- Cu₅Sn intermetallic (#65), (100)-oriented surface, 5.7 Å thin film: WC N(E) within ~0.2 eV of EF 0.343 states/eV per atom
- NiIn2 (Fm-3m): DFT-r2SCAN (remark: doubtful) N(E) within ~0.4 eV of EF 0.397 states/eV per atom
- Li2Ba2PSb (P-6m2), (11-20) surface, 9.4 Å film: DFT-HSE06 computed minimum direct band gap 1.264 eV
- MgPd₆Zn₅ intermetallic (#65): vdW-DF3-opt1 (remark: doubtful: it includes the strain energy of another functional's geometry) formation energy per atom -0.61 eV/atom
- TaNbCu3Al3 (P4mm), neutral Cu vacancy (next to 4 Al, 4 Cu and 4 Nb), 32-atom cell, from the pure elements: DFT-PBEsol formation energy E_f 1.58 eV
- Fe3B2 (Immm): DFT-PBEsol average volume per atom 8.5 Å^3/atom
- Ag₃Sn intermetallic, (0001) surface slab, thickness ≈ 7 Å, Pb substituted for the outermost Sn: LDA (VWN) (remark: doubtful) N(E) within ~0.2 eV of EF 0.417 states/eV per atom
- barium strontium scandium oxide (BaSr₂Sc₂O₆) (#139), (101)-oriented surface, 8.0 Å thin film: DFT-HSE06 computed minimum direct band gap 4.304 eV
- Co4Zn4Sn2SiGe (Imm2): MACE-MPA-0 (machine-learned potential) bulk modulus B 115 GPa
- fergusonite YNbO₄, substitutional vanadium impurity at the yttrium site, 1 out of 8: DFT-HSE06 substitution energy E_sub 4.45 eV
- U₃FePt₂Ga₃ intermetallic (#174): PBEsol+SOC (remark: doubtful) magnetic moment per atom 0.41 μB per atom
- palladium selenide (PdSe₂) (#205): SG4 average volume per atom 19.2 Å^3/atom; vs expt.: PdSe2 (Pbca): volume = 21.20 Å³/atom (diffraction)
- Ti3MoC3 (Cmcm), Si substituting for C (site 2 of 2), 1 in 12: r²SCAN+SOC N(E) within ~0.4 eV of EF 0.355 states/eV per atom
- V3Zn3Al (P63/m), (0001) surface, 10.9 Å film: BLYP vacuum work function 3.66 eV
- Mg₄Rh₂Ag₃ intermetallic (#164), (10-10)-oriented surface, 3.8 Å thin film: DFT-PBEsol (remark: doubtful) N(E) within ~0.2 eV of EF 0.404 states/eV per atom
- B1 ZnO: mBJ computed widest gap in the density of states around EF 2.855 eV, computed occupied-unoccupied gap 2.855 eV; vs expt.: ZnO (wurtzite, P63mc): band gap = 3.37 eV
- Ti₃Nb₂ intermetallic (#139), (001)-oriented surface, 7.3 Å thin film: rev-vdW-DF2 N(E) within ~0.2 eV of EF 2.126 states/eV per atom
- InSeF (#12), two-dimensional (2D) nanosheet, 1L: r²SCAN+D3(BJ) formation energy per atom -1.54 eV/atom
- Sr₂Sc₄S₅O₃ (#38): rMS-RPBEl (remark: doubtful: it includes the strain energy of another functional's geometry) formation energy per atom -2.31 eV/atom
- LaCuGa3 (I4mm): DFT-r2SCAN formation energy per atom -0.61 eV/atom
- Fe₃Ni₄Ga intermetallic (#139), neutral gallium antisite on the iron site (Ga_Fe) (next to 4 Ga and 8 Ni), 32 atoms/cell: N12 N(E) within ~0.4 eV of EF 0.891 states/eV per atom, spin polarisation in the vicinity of the Fermi level -51.04 %, net magnetic moment of the simulation cell (spin only) 33.76 Bohr magnetons, maximum site-projected spin moment 2.568 Bohr magnetons
- hafnium arsenide (HfAs) (#63), (001)-oriented surface, 4.4 Å thin film: DFT-HSE06 (remark: doubtful: it includes the strain energy of another functional's geometry) surface formation energy 1.31 J m⁻²
- lithium cerium copper phosphide (LiCeCu₂P₂), (11-20) surface slab, thickness ≈ 8 Å, La substituted for the outermost Ce: DFT-PBEsol mean nearest-neighbor separation 2.423 angstrom, thickness between the outermost atoms 6.076 angstrom, substituent–host nearest-neighbor distance in the film 2.870 angstrom
- barium cobalt oxide (BaCoO₃) (#63), (100)-oriented surface, 11.4 Å thin film: HSEsol (remark: doubtful: this k-mesh is coarse for a metal) VBM depth below vacuum 5.87 eV